r²SCAN+U gives CaCuO2 in C2/m a volume of 12.1 Å³/atom.
r²SCAN predicts that In5AlO4 in P-3m1 has a volume of 16.4 Å³/atom.
r²SCAN+rVV10 gives GeNbSbO5 in Cmcm a volume of 12.9 Å³/atom.
r²SCAN+rVV10 gives zinc sulfide in R3m (nonmagnetic calculation) a volume of 17.5 Å³/atom. Measurements on ZnS (P63mc) find a volume of 19.81 Å³/atom (diffraction).